First-principles data

DFT-HSE06 run on calcium aluminum nitride (Ca3AlN3) in P21/c finished: computed band gap = 3.64 eV
r2SCAN+rVV10 run on Al15CrSb12As4 in R3m finished: bulk modulus = 60 GPa
DFT-r2SCAN run on thallium tin telluride (TlSn2Te3) in Immm finished: density = 7.00 g/cm³, energy above competing phases = 26 meV/atom, cohesive energy = 2.84 eV/atom, states at Fermi level = 0.49 per eV per atom
derived from HSE06, and from the study of self-trapping (r2SCAN, with the carrier's self-interaction removed), with any spin-orbit correction run on barium hafnium oxide (Ba2Hf3O8) in C2/m finished: computed band gap, with any spin-orbit shift, less the depth of the self-trapped hole's level = 3.50 eV
DFT-r2SCAN run on Cu3SbSe4 in I-42m finished: net magnetic moment = 0.00 μB/atom
DFT-r2SCAN run on niobium carbide (Nb6C5) in Pmmm finished: formation energy = -0.64 eV/atom
DFT (LDA) run on Y2Zr3Ge4 in Pnma finished: shear modulus = 67 GPa, Young's modulus = 170 GPa
DFT-r2SCAN run on Fe2CoSi in P4/nmm finished: largest atomic moment = 2.79 μB, magnetisation = 1.53 T, size of the spin polarisation at Fermi level = 26 %, lead of parallel spins over the best other order = 112 meV per magnetic atom; vs experiment: Fe2CoSi (inverse Heusler Xa (Hg2CuTi type), F-43m): saturation moment per atom 1.248 μB
r2SCAN+rVV10 run on scandium hafnium antimonide (Sc3Hf2Sb3) in Pnma finished: formation energy = -0.84 eV/atom
r2SCAN+rVV10 run on MnHg8Ag8Sb7Se16 in P1 finished: largest atomic moment = 4.06 μB, magnetisation = 0.00 T, lead of parallel spins over the best other order = -5 meV per magnetic atom
DFT-r2SCAN run on MnP-type tungsten monophosphide in Pnma finished: bulk modulus = 230 GPa
DFT-r2SCAN run on Cu6GaO8 in Fm-3m finished: computed band gap = 0.00 eV
r2SCAN+rVV10 run on intermetallic Cr8Ru in I4/mmm finished: shear modulus = 122 GPa, Young's modulus = 282 GPa
DFT-r2SCAN run on V5Ge3B in P63/mcm, (10-10) surface finished: work function = 4.72 eV
evGW0 run on anatase titanium(IV) oxide finished: computed band gap = 4.09 eV; vs experiment: band gap 3.2 eV (anatase)
DFT-HSE06 run on AlSiS in R-3m finished: computed band gap = 1.55 eV
optB86b-vdW run on SiTe in Cmc21 finished: volume = 28.2 Å³/atom
DFT-r2SCAN run on intermetallic Fe8Co2Ga in C2/m finished: volume = 11.7 Å³/atom
DFT-HSE06 run on SbS7F48 in Im-3m finished: computed band gap = 0.00 eV
DFT-r2SCAN run on MnSc3O6 in R-3 finished: volume = 11.5 Å³/atom
DFT-r2SCAN run on hafnium titanium nitride (HfTi2N3) in Immm, (103) face (remark: on (103), O next to Hf, H to N) finished: energy of H2O's fragments side by side in r2SCAN = -1.18 eV
PET-MAD scaled to r2SCAN, in a cluster expansion on structures that the potential relaxed and DFT didn't run on Ca2HfO4 in Pbam, pair: Ca Hf (remark: or higher) finished: disordering temperature by a learned potential's cluster expansion, scaled to DFT = 4000 K, temperature of full disorder by a learned potential's cluster expansion, scaled to DFT = 4000 K
DFT-r2SCAN run on potassium bismuth oxide (K4Bi2O5) in P-1 finished: density = 4.79 g/cm³, energy above competing phases = 3 meV/atom, cohesive energy = 3.52 eV/atom
r2SCAN+rVV10 run on PrAsO3 in P21/c (remark: 4f moments left out) finished: net magnetic moment = 0.00 μB/atom
r2SCAN+rVV10 run on alpha-beryllium monoxide finished: bulk modulus = 228 GPa; vs experiment: bulk modulus 220.1 GPa (adiabatic)
DFT-r2SCAN run on CrLu8Ge3O20 in P1 finished: density = 7.69 g/cm³, energy above competing phases = 31 meV/atom, cohesive energy = 6.48 eV/atom
DFT-r2SCAN run on intermetallic SmPd2Al3 in P6/mmm, (11-20) face finished: surface energy = 1.58 J/m2
r2SCAN+rVV10 run on intermetallic Na2CuAl7 in P4mm, face: (0 0 1) (remark: with most of the surface rearranged) finished: share of the equilibrium shape on {001} = 10 %
DFT-r2SCAN run on rubidium tantalum oxide (Rb3TaO4) in I-42m finished: net magnetic moment = 0.00 μB/atom
DFT-r2SCAN run on dicesium telluride (Cs2Te) in Pnma finished: formation energy = -1.24 eV/atom; vs experiment: formation enthalpy -363 kJ/mol (at 298.15 K, by solution calorimetry)
DFT-r2SCAN run on CaFe2O4-type Ho2BaO4 finished: bulk modulus = 130 GPa
r2SCAN+rVV10 run on intermetallic Hf5NiPb3 in P63/mcm, (10-10) face, no spin finished: surface energy = 1.42 J/m2